Computed values

At the DFT (PBEsol) level, CoRu₉ in P6̄m2 shows a volume per atom of 13.1 Å^3/atom.

According to DFT-LDA, PdHBr₆ in C2/m (remark: doubtful: it includes the strain energy of another functional's geometry) has a formation enthalpy of -0.45 eV/atom.

At the SOGGA level, Zr4Mg in C2/m shows a density of states within about 0.2 eV of the Fermi energy of 1.121 states/eV per atom.

At the DFT (PBEsol) level, MnNb₂Se₄ in C2/m (↑↓↑↓ spin stacking of (001) planes) shows a density of states within about 0.4 eV of the Fermi energy of 0.477 states/eV per atom, a maximum local spin moment of 3.677 μ_B and an energy difference ΔE with respect to the ferromagnetically initialised state of -22.99 meV per Mn atom.

At the PET-OMat-S (machine-learned potential) level, molybdenum diphosphide in Cmc2₁ shows a volume per atom of 14.8 Å^3/atom.

According to GFN1-xTB (tight binding), In₂AsP in Pmc2₁ has a total energy with respect to the Cm-ordered phase of -2.401 meV atom⁻¹.

At the PET-OMat-S (machine-learned potential) level, Sn₃Pb₄Te₇ in R3m shows a volume per atom of 34.4 Å^3/atom.

At the SCAN level, Pd₂B in P6₃/mmc (remark: doubtful: it includes the strain energy of another functional's geometry) shows a formation enthalpy of -0.17 eV/atom.

According to HSE06 hybrid DFT, BaLuLiS2Te in Cmcm has a calculated band-gap energy of 1.88 eV.

At the HSE06 hybrid DFT level, PbSiGe₂ in Pmm2 shows a density of states within about 0.2 eV of the Fermi energy of 0.027 states/eV per atom.

According to GAM, CoFeY in Imma (remark: doubtful: it includes the strain energy of another functional's geometry) has a formation enthalpy of 0.02 eV/atom.

At the DFT (PBEsol) level, Mg₃Cd₃SSe₅ in P3m1 (remark: without LO-TO splitting) shows a maximum zone-center phonon frequency (no LO-TO splitting) of 318 cm-1.

According to HSE06 hybrid DFT, hexaindium heptasulfide in P2₁/m (+0.8% [010] uniaxial strain) has a calculated minimum direct energy gap of 0.824 eV. In experiments on unstrained In6S7 (P21/m), the band gap is 0.93 eV (optical band-edge spectroscopy).

At the MGGAC level, c-hafnium(IV) nitride (-1.2% [111] uniaxial strain) shows a calculated band-gap energy of 1.57 eV. As measured, unstrained Hf3N4 (cubic (c-Hf3N4), I-43d) has a band gap of 1.8 eV.

According to PBE0, C2H5F6N2As in P21/c has a calculated band-gap energy of 8.38 eV.

According to OFR2, L12 InPt₃ has a calculated band-gap energy of 0.00 eV. When it is measured, the band gap is 0 eV (Cu3Au type, a metal, no gap).

At the EAM (force field) level, CsCl-type FeCo (uniaxially strained by +1.6% along [001], zero transverse strain) shows a strain energy per atom of 1.991 meV atom⁻¹ and a uniaxial stress (tension positive) of 3.474 GPa.

According to r2SCAN meta-GGA, B2 NiTi in Pm-3m (at 8 GPa) has a density of states within about 0.2 eV of the Fermi energy of 1.216 states/eV per atom and an average band velocity magnitude at EF of 3.745 10⁵ m/s.

According to r2SCAN meta-GGA, Sn₄Pt₂Mg₃ in C2/m has a formation enthalpy of -0.35 eV/atom.

According to DFT (PBEsol), NaCsBr₂ in P4/nmm (keeping the CsAgBr₂ lattice) has an electron effective mass m* of 0.34 m0.

According to HSE03, In2Al2PAs3 in Cmm2 (-3% biaxial strain in the (001) plane) has a calculated minimum direct energy gap of 1.515 eV.

According to r2SCAN meta-GGA, Au₆CsFrSe₄ in C2/m (+2.4% equibiaxial strain in (010)) (remark: doubtful: it relaxed to a cell whose proportions differ from the given one's by over 8%) has an electron effective mass m* of 0.36 m0.

According to DFT-LDA, SnGe₃S₄ in Pmmm (at a pressure of 1.5 GPa) has a volume per atom of 19.3 Å^3/atom.

At the r2SCAN meta-GGA level, Ag₃Fe₂NiIr in Cm shows a net spin moment of 1.09 μB per atom.

At the PET-MAD-S 1.6 (machine-learned potential) level, InAu₂Zr₃ in P4/mmm (+2% [001] uniaxial strain) shows a strain energy per atom of 1.394 meV atom⁻¹ and a uniaxial stress (tension positive) of 1.035 GPa.

According to r2SCAN+rVV10, H4PbNCl3 in R3 has a single-crystal elastic constant C13 of 24.57 GPa, a single-crystal elastic constant C33 of 40.60 GPa, a single-crystal elastic constant C44 of 10.95 GPa, a ν_VRH of 0.401, a speed of sound (longitudinal, polycrystalline) of 3.413 km/s and a shear sound speed (polycrystalline) of 1.386 km/s.

According to r2SCAN+D3(BJ), dicalcium nitride in R3̄m has a formation enthalpy of -0.94 eV/atom.

According to HISS, Si2H2Cl4 in P21/c has a calculated band-gap energy of 6.40 eV.

According to DFT (PBEsol), Co₂RuFeY₄ in Pm (+0.75% equibiaxial strain in (010)) has a volume per atom of 20.3 Å^3/atom.

At the DFT (PBEsol) level, Zr8NiPtGa2 in P422 shows a bulk modulus K of 126 GPa.

According to PET-OMat-S (machine-learned potential), Al₃AuY₄ in Pmm2 has a lowest optical phonon frequency at Γ (imaginary shown as negative) of 47.10 cm-1.

According to TASK, CaSrO₂ in R3̄m ((0001) plane strained biaxially by +2%, remaining dimensions unchanged) has a calculated minimum direct energy gap of 5.272 eV.